Calculated properties

- CsSc2Te4 (space group P2/m): DFT (r2SCAN) mean atomic volume 39.1 Å³ per atom
- CuPt-type In0.5Ga0.5P: DFT (r2SCAN) mean atomic volume 23.0 Å³ per atom
- Rb2ZnAlAs2Br (space group I-4m2): DFT (r2SCAN) mean atomic volume 27.7 Å³ per atom
- Na4MgFe3(PO4)4 (space group P-1): r2SCAN+U mean atomic volume 11.0 Å³ per atom
- V4CAs3 (space group P6_3/mmc): DFT-PBEsol mean atomic volume 13.0 Å³ per atom
- Nd14Bi6O15 (space group P-4m2): r2SCAN+rVV10 mean atomic volume 21.5 Å³ per atom
- Be12GeB6 (space group P1): DFT (r2SCAN) mean atomic volume 8.0 Å³ per atom
- Sr3PtAs2 (space group R-3c): hybrid DFT (HSE06) mean atomic volume 30.4 Å³ per atom
- LuTe3 (space group Cmcm): DFT (r2SCAN) mean atomic volume 30.0 Å³ per atom
- MgNbB4 (space group Pmmm): DFT (r2SCAN) mean atomic volume 9.2 Å³ per atom
- RuPoSe (space group Pca2_1): optB86b-vdW mean atomic volume 21.2 Å³ per atom
- MgSi8C8 (space group P-6m2): DFT-PBEsol mean atomic volume 10.6 Å³ per atom
- MgGa2Se2S2 (space group C2): DFT (r2SCAN) mean atomic volume 23.9 Å³ per atom
- V6Pd2Au7N3 (space group P-3m1): DFT (r2SCAN) mean atomic volume 13.7 Å³ per atom
- NbNi2Zn (space group Fm-3m): DFT (r2SCAN) mean atomic volume 12.9 Å³ per atom
- CsAu (space group Fm-3m): r2SCAN+rVV10 mean atomic volume 45.4 Å³ per atom; vs experiment: CsAu (Pm-3m): volume = 38.60 Å³/atom (293 K, diffraction)
- Cs2TlGe3F9 (space group P1): DFT (r2SCAN) mean atomic volume 21.6 Å³ per atom
- Ga4Ge3O12 (space group C2/m): hybrid DFT (HSE06) mean atomic volume 10.2 Å³ per atom
- FeTi4W2Si4N13 (space group P2_1/m): DFT (r2SCAN) mean atomic volume 10.1 Å³ per atom
- AlSi3C3N (space group P3m1): DFT (r2SCAN) mean atomic volume 10.4 Å³ per atom
- MgSi2O5 (space group P-1): DFT (r2SCAN) mean atomic volume 13.7 Å³ per atom
- MnAlAsO6 (space group P312): r2SCAN+U mean atomic volume 9.0 Å³ per atom
- spinel MnIn2O4: r2SCAN+U mean atomic volume 13.2 Å³ per atom
- CuAsTe (space group Pnma): DFT (r2SCAN) mean atomic volume 24.7 Å³ per atom
- CoNiBe2 (space group Fm-3m): DFT (r2SCAN) mean atomic volume 8.5 Å³ per atom
- Mg4Ni6Ge2AsO16 (space group R3m): DFT (r2SCAN) mean atomic volume 9.9 Å³ per atom
- ZrNb2 (space group Fd-3m): r2SCAN+D4 mean atomic volume 20.1 Å³ per atom
- NaCuO2 (space group Pnma): r2SCAN+U mean atomic volume 11.3 Å³ per atom; vs experiment: NaCuO2 (C2/m): volume = 11.45 Å³/atom (diffraction)
- Li3W2N4 (space group P-6m2): DFT (r2SCAN) mean atomic volume 9.1 Å³ per atom
- BeB2N2 (space group P3m1): DFT (r2SCAN) mean atomic volume 6.5 Å³ per atom
- Tm2O3 (space group R-3c): DFT (r2SCAN) mean atomic volume 13.7 Å³ per atom; vs experiment: Tm2O3 (Ia-3): volume = 14.43 Å³/atom (diffraction)
- V3Mo2Tc3 (space group Pmmm): revTPSS mean atomic volume 14.0 Å³ per atom